Simulation summary

compound & symmetry & theory & average volume per atom [Å³ per atom] & experimental value \\
\hline
Bi3Np & Pm-3m & r2SCAN & 30 & - \\
2H-BaCoO3 & P63/mmc & r2SCAN & 13 & BaCoO3 (P-6m2): volume = 13.11 Å³/atom (diffraction) \\
La2CF & R-3m & r2SCAN & 20 & - \\
MoBa3N4 & Pbca & HSE06 & 22 & - \\